Simulation summary

## CuCrS2 [R3m], Pb_Cr, substituted fraction x = 1/7
PBE results
calculated largest E_g near the Fermi energy: 0.380 eV
calculated E_LUMO − E_HOMO: 0.380 eV
observed: CuCrS2 (R3m): band gap 0.83 eV (nanostructure, UV-vis-NIR absorption)

## HgZnSSe [P3m1], Va_S[0], 36-atom host supercell
HSE06 results
calculated largest E_g near the Fermi energy: 1.158 eV
calculated E_LUMO − E_HOMO: 1.158 eV

## GeSiO4 [P21/c]
PBEsol results
calculated largest E_g near the Fermi energy: 2.618 eV
calculated E_LUMO − E_HOMO: 2.618 eV

## LiAuO2 [C2/c]
PBEsol results
calculated largest E_g near the Fermi energy: 1.234 eV
calculated E_LUMO − E_HOMO: 1.234 eV

## AgFeC2O6 [R-3]
r2SCAN0 results
remark: not the ground state
calculated largest E_g near the Fermi energy: 3.664 eV
calculated E_LUMO − E_HOMO: 3.664 eV
maximum site-projected spin moment: 4.202 μ_B

## WMoSe2Te2 [P3m1], neutral Se-on-Te antisite (next to 3 Mo), 24-atom cell
HSE06 results
calculated largest E_g near the Fermi energy: 1.032 eV
calculated E_LUMO − E_HOMO: 1.032 eV

## GeSb2Se2Te2 [R3m], H_i[0], 28-atom host supercell
vdW-DF-cx results
calculated largest E_g near the Fermi energy: 0.271 eV
calculated E_LUMO − E_HOMO: 0.000 eV

## 2H-MoS2, Bi_S, substituted fraction x = 1/16
HSE06 results
calculated largest E_g near the Fermi energy: 0.734 eV
calculated E_LUMO − E_HOMO: 0.000 eV
total spin moment per cell: 1 μ_B
maximum site-projected spin moment: 0.213 μ_B

## Al2PAs [R3m], +4.5% biaxial epitaxial strain on (0001), i.e. {111} referred to the cubic parent cell
PBE0@PBE results
calculated largest E_g near the Fermi energy: 2.510 eV
calculated E_LUMO − E_HOMO: 2.510 eV

## Al5B2P7 [Cm], In_Al (site 1 of 3), substituted fraction x = 1/10
HSE06@PBE results
calculated largest E_g near the Fermi energy: 1.540 eV
calculated E_LUMO − E_HOMO: 1.540 eV

## Sc3AlN4 [Pmmm], Sc_Al[0], +0.75% equibiaxial strain in (100) ∥ cubic {110}, supercell size: 32 atoms
HSE06 results
calculated largest E_g near the Fermi energy: 1.213 eV
calculated E_LUMO − E_HOMO: 1.213 eV

## InAl2N3 [Cmc21], Ge_In, substituted fraction x = 1/6
PBE results
calculated largest E_g near the Fermi energy: 2.115 eV
calculated E_LUMO − E_HOMO: 0.000 eV